Simulation summary

At the PBEsol level, Mg3AlN3 [P4/mmm, no. 123] shows a heat of formation of -0.60 eV per atom.
According to r2SCAN, Co5Al4Ge [P4/mmm] (remark: doubtful: the run may have ended in a false, metastable or unconverged electronic or spin state; without LO-TO splitting) has a highest optical phonon frequency at Γ of 382 cm⁻¹.
As measured, unstrained CdSnO3 (Pnma) has a band gap of 3.0 eV (powder). At the PBEsol level, CdSnO3 [Cmcm, no. 63] (in the SrSnO3 lattice) (remark: doubtful: the gap is so narrow that the bands may be crossed or inverted) shows a computed electronic band gap of 0.11 eV.
According to optPBE-vdW, LaCuPb [P63mc, no. 186] has a heat of formation of -0.46 eV per atom.